{"compound": "ruarsite (RuAsS)", "method": "a model fitted to full electron-phonon transport (PBEsol, on bands fitted to HSE06's, with spin-orbit coupling)", "best power factor with holes, as a mean over directions, by a model fitted to full matrix elements [μW/(cm K²)]": 20}
{"compound": "BaMn2Fe4O11", "space_group": "P63/mmc", "method": "r2SCAN+U", "bulk modulus [GPa]": 194}
{"compound": "Hf4BN3", "space_group": "P4/mmm", "method": "DFT (r2SCAN)", "net magnetic moment [μB per atom]": 0.00}
{"compound": "(102)-oriented tetragonal Bi3Cd4Rb surface", "space_group": "#123", "method": "DFT (r2SCAN)", "work function [eV]": 3.72}
{"compound": "GeS2-II", "method": "PBEsol, for one domain at 0 K", "size of the longitudinal piezoelectric coefficient d along c [pC/N]": 0.0}
{"compound": "spinel Co3Se4", "system": "gap: own, wavelength: 365, period: 100, width: 30, height: 150", "method": "r2SCAN+rVV10, with independent particles", "film's refractive index n at 365 nm": 2.68, "film's extinction coefficient k at 365 nm": 2.04}
{"compound": "Sr3As4", "space_group": "Fdd2", "method": "first-order quasi-harmonic phonons in HSE06 (with r2SCAN's k-mesh correction)", "volume at 300 K with vibrations by HSE06 [Å³ per atom]": 29.19, "share of the positive part of the expansion at 300 K that modes with a negative Grüneisen parameter cancel, by HSE06 [%]": 0.00, "observed": "volume = 28.30 Å³/atom (diffraction)"}
{"compound": "A15 AuZr3", "space_group": "#223", "method": "Eliashberg theory (on r2SCAN's linear response, with PBEsol's spin-orbit correction)", "coherence length without defects in r2SCAN, with any correction for spin-orbit coupling [nm]": 103, "product of λ and the phonons' mean square energy in r2SCAN, with any correction for spin-orbit coupling [meV²]": 168, "logarithmic mean energy of the phonons that couple in r2SCAN, with any correction for spin-orbit coupling [meV]": 14.6}
{"compound": "monoclinic Pm3TlTe2", "space_group": "#15", "method": "r2SCAN+rVV10", "remark": "4f moments left out", "net magnetic moment [μB per atom]": 0.00}
{"compound": "Pd3Au2H", "space_group": "Imm2", "system": "(071) surface", "method": "DFT (r2SCAN)", "surface energy [J/m²]": 1.23}
{"compound": "orthorhombic GaCdSbS", "space_group": "#31", "system": "temperature: 300, mass of: S, mass: 79.0", "method": "Boltzmann equation in r2SCAN+rVV10, with S's mass set to 79", "mean lattice thermal conductivity at 300 K by the Boltzmann equation in r2SCAN, with one element's mass changed [W/(m K)]": 7.85, "lattice thermal conductivity in its best direction at 300 K by the Boltzmann equation in r2SCAN, with one element's mass changed [W/(m K)]": 9.01, "lattice thermal conductivity in its worst direction at 300 K by the Boltzmann equation in r2SCAN, with one element's mass changed [W/(m K)]": 6.64, "ratio of the best direction's lattice thermal conductivity to the worst's at 300 K by the Boltzmann equation in r2SCAN, with one element's mass changed": 1.36, "mean lattice thermal conductivity with one isotope of each element at 300 K by the Boltzmann equation in r2SCAN, with one element's mass changed [W/(m K)]": 7.94, "mean width of the phonons, as a share of their frequency, at 300 K by the Boltzmann equation in r2SCAN, with one element's mass changed [%]": 1.34}
{"compound": "La3FeO6", "space_group": "Cmc21", "system": "temperature: 300, mass of: La, mass: 32.0", "method": "Boltzmann equation in r2SCAN+U, with La's mass set to 32", "mean width of the phonons, as a share of their frequency, at 300 K by the Boltzmann equation in r2SCAN+U, with one element's mass changed [%]": 2.00, "share of the lattice thermal conductivity that is tunnelling between modes at 300 K by the Boltzmann equation in r2SCAN+U, with one element's mass changed [%]": 15.02, "share of the heat-carrying phonons' scattering that is by four-phonon collisions at 300 K by the Boltzmann equation in r2SCAN+U, with one element's mass changed [%]": 7.3, "free path beyond which half of the heat is carried at 300 K by the Boltzmann equation in r2SCAN+U, with one element's mass changed [nm]": 25.6}
{"compound": "(061)-oriented orthorhombic CuYSi2 surface", "space_group": "#63", "method": "DFT (r2SCAN)", "surface energy [J/m²]": 1.06}
{"compound": "zabuyelite (Li2CO3)", "space_group": "C2/c", "method": "hybrid DFT (HSE06)", "computed least direct gap [eV]": 7.43, "density [g/cm³]": 2.09, "energy above competing phases [meV/atom]": -235, "observed": "optical gap = 7.5 eV (roughly, between 7.1 and 7.6 eV by the onset's assumed shape, at 295 K, by reflection electron energy loss spectroscopy), density = 2.11 g/cm³ (273 K)"}
{"compound": "orthorhombic Mg2BaS3", "space_group": "#63", "method": "G₀W₀@r2SCAN (with r2SCAN's spin-orbit coupling added)", "computed least direct gap by G0W0 with spin-orbit coupling [eV]": 4.24, "computed excess of the least direct gap over the band gap by G0W0 with spin-orbit coupling [eV]": 0.25}
{"compound": "tetragonal AlInCu2S4", "space_group": "#82", "method": "AMSET without the carriers' screening of phonons (r2SCAN's bands fitted to HSE06's, with spin-orbit coupling)", "mobility of electrons at 900 K by AMSET [cm²/(V s)]": 60, "peak power factor with electrons at 900 K by AMSET [μW/(cm K²)]": 6.2, "Seebeck coefficient with 10¹⁹ electrons per cm³ at 900 K by AMSET [μV/K]": -253, "peak figure of merit with electrons at 900 K for an assumed lattice": 0.43, "mobility of electrons at 900 K by AMSET along the second-best axis [cm²/(V s)]": 62, "rate at which polar phonons scatter electrons in the pure crystal at 900 K [per ps]": 100.3}
{"compound": "trigonal CoBaTeO6", "space_group": "#149", "method": "r2SCAN+U", "free path beyond which half of the heat is carried at 300 K by the Boltzmann equation in r2SCAN+U [nm]": 26.5, "share of the heat-carrying phonons' scattering that is by four-phonon collisions at 300 K by the Boltzmann equation in r2SCAN+U [%]": 4.9}
{"compound": "cubic ordered PdIn0.5Al0.5", "space_group": "#225", "method": "DFT (r2SCAN)", "density [g/cm³]": 9.27, "energy above competing phases [meV/atom]": 82, "cohesive energy [eV/atom]": 4.22, "states at Fermi level [per eV per atom]": 0.30}
{"compound": "tetragonal ReLa2O5", "space_group": "#87", "method": "Meep, on r2SCAN+rVV10 with the gap of HSE06", "efficiency of a flat lens's zone at 532 nm [%]": 44.6}
{"compound": "Ba3NbAs3O", "space_group": "Pnma", "method": "r2SCAN+rVV10", "lattice thermal conductivity along a at 300 K by the Boltzmann equation in r2SCAN [W/(m K)]": 2.80, "lattice thermal conductivity along b at 300 K by the Boltzmann equation in r2SCAN [W/(m K)]": 2.16, "lattice thermal conductivity along c at 300 K by the Boltzmann equation in r2SCAN [W/(m K)]": 1.36, "free path beyond which half of the heat is carried at 300 K by the Boltzmann equation in r2SCAN [nm]": 23.2, "mean lattice thermal conductivity with one isotope of each element at 300 K by the Boltzmann equation in r2SCAN [W/(m K)]": 2.12, "share of the heat-carrying phonons' scattering that is by four-phonon collisions at 300 K by the Boltzmann equation in r2SCAN [%]": 5.7}
{"compound": "(10-1)-oriented monoclinic In3Cu2La3 surface", "space_group": "#12", "method": "DFT (r2SCAN)", "work function [eV]": 3.18}
{"compound": "monoclinic Pd2BaS4", "space_group": "#11", "method": "DD-r2SCANH with spin-orbit coupling", "computed band gap [eV]": 1.70}
{"compound": "tetragonal ZnSiSb2", "space_group": "#122", "method": "r2SCAN+rVV10", "formation energy [eV per atom]": 0.00}
{"compound": "orthorhombic SrLiSb", "space_group": "#62", "method": "strained cells' levels (r2SCAN, without spin-orbit coupling)", "holes' deformation potential [eV]": 1.7}
{"compound": "monoclinic CrHgTeO6", "space_group": "#15", "method": "hybrid DFT (HSE06)", "computed band gap [eV]": 2.85}
{"compound": "Li2CdTiO4", "space_group": "I-42m", "method": "HSE06 with spin-orbit coupling where it matters, at 300 K", "density-of-states mass of the holes in HSE06 [mₑ]": 5.38}
{"compound": "monoclinic CdCuSrF7", "space_group": "#14", "method": "r2SCAN+U", "computed band gap [eV]": 1.97}
{"compound": "cubic IrFe3", "space_group": "#225", "method": "DFT (r2SCAN)", "ratio of the second-greatest to the greatest of the three principal plasma energies": 1, "share of sunlight that a flat surface absorbs [%]": 38, "transmittance of daylight through a film 10 nm thick [%]": 21, "plasmonic quality −ε1/ε2 at 532 nm": 0.186, "reflectance at 532 nm [%]": 57, "contrast of the reflectance between polarisations at 532 nm [points]": 0}
{"compound": "(001)-oriented orthorhombic Pd3B surface", "space_group": "#62", "method": "DFT (r2SCAN)", "work function [eV]": 4.89}
{"compound": "PbZrO4", "space_group": "I41/a", "method": "hybrid DFT (HSE06)", "computed least direct gap [eV]": 2.97}
{"compound": "Co-åkermanite (CoCa2Si2O7)", "method": "r2SCAN+U", "computed least direct gap [eV]": 3.75}
{"compound": "hexagonal InCsO2", "space_group": "#194", "method": "DFT (r2SCAN)", "shear modulus [GPa]": 43, "Young's modulus [GPa]": 112}